| Compound | Symmetry | Case | Theory | Remark | Theoretical band gap [eV] | experiment |
|---|---|---|---|---|---|---|
| InGa2N3 | P3m1 | - | HSE06@PBE | - | 1.37 | - |
| InAl7N8 | P3m1 | lattice parameters set to GaAl7N8 values | HSE06@PBE | - | 2.73 | - |
| Pb2ZrTiO6 | I4mm | at 5 GPa | revTPSS | - | 2.29 | - |
| GeY2S4 | I-4m2 | uniaxial strain ∥ [001]: +2.25% | revPBE | - | 1.21 | - |
| Hf2ZrGe2O10 | R3m | - | DFT-PBEsol | - | 1.92 | - |
| Zr3Mo2WN6 | P3m1 | - | hybrid DFT (HSE06) | - | 0.00 | - |
| GeTiO3 | P4mm | - | GW (G0W0@PBE) | - | 2.85 | - |
| alpha-MgCl2 | - | - | HSE06@PBE | - | 6.96 | band gap 9.2 eV |
| Sn2GeSi | Pmm2 | +0.75% biaxial strain parallel to (001) | PBEsol+SOC | - | 0.00 | - |
| AlInGa2O6 | P-3m1 | - | HSEsol | - | 3.82 | - |
| BiFe2SbO6 | Cm | +1% biaxial strain parallel to (100) | PW91 | - | 0.00 | - |
| Li2CaSiO4 | P3_121 | - | revTPSS | - | 5.02 | - |
| Ga4SeS5 | - | two-dimensional crystal | DFT-PBE | - | 2.13 | - |
| Mg2CdZn2O5 | R3m | - | DFT (r2SCAN) | - | 1.04 | - |
| Li2TaNbO6 | R-3 | - | DFT-PBE | - | 2.91 | - |
| Ta3NbSe10 | Cm | - | PBEsol0 | - | 0.00 | - |
| TaPtSe4 | P2/m | at 6 GPa | DFT-PBEsol | - | 0.00 | - |
| SiGe | R-3m | -2% biaxial strain parallel to (0001) | hybrid DFT (HSE06) | - | 0.83 | Si0.5Ge0.5 (alloy, amorphous): optical gap 1.45 eV (film, hydrogenated a-Si,Ge:H, about 50 at.% Ge, glow discharge, Tauc plot) |
| Ba2SrO3 | P-3m1 | at 4 GPa | HSE06@PBE | - | 3.82 | - |
| In2Al3As5 | R3m | -3% biaxial strain parallel to (0001) | revPBE+D3(BJ) | - | 0.95 | - |
| SnGeSeTe | R3m | +1.5% biaxial strain parallel to (0001) | B3LYP | doubtful: the step to a band edge, which was taken from another method's bands, may not hold here | 0.88 | - |
| Ta3VO10 | Pmm2 | lattice parameters set to Ta3NbO10 values | DFT-PBE | - | 1.05 | - |
| Mg3BiPAs2 | P-6m2 | at 1 GPa | DFT-PBEsol | - | 0.00 | - |
| B4N3P | Cm | - | GFN1-xTB (tight binding) | - | 3.68 | - |
| SnGeTe2 | C2 | - | DFT (LDA) | - | 0.00 | - |
| Pb3S2Se | I4/mmm | uniaxial strain ∥ [001]: +1.5% | HSE06@PBE | - | 0.76 | - |
| HfGeSi2O8 | I-4m2 | +1.6% biaxial strain parallel to (001) | PBE0@PBE | - | 3.49 | - |
| Li3TlTe3 | Pm-3m | +1% biaxial strain parallel to (111) | PW91 | - | 0.00 | - |
| rock salt AgCl | Fm-3m | applied [001]–[110] shear of +4.5% | GFN1-xTB (tight binding) | - | 1.83 | unstrained AgCl (rock-salt, Fm-3m): band gap 3.2 eV (300 K, indirect) |
| TaSiC2 | P3m1 | +0.5% biaxial strain parallel to (10-10) | DFT-PBE | - | 0.00 | - |
| Pb2TeS | R-3m | - | DFT (LDA) | - | 0.53 | - |
| Ba2ZrTiO6 | Fm-3m | - | hybrid DFT (HSE06) | - | 3.92 | Ba2ZrTiO6 (alloy, Pm-3m): band gap 3.3 eV (diffuse reflectance) |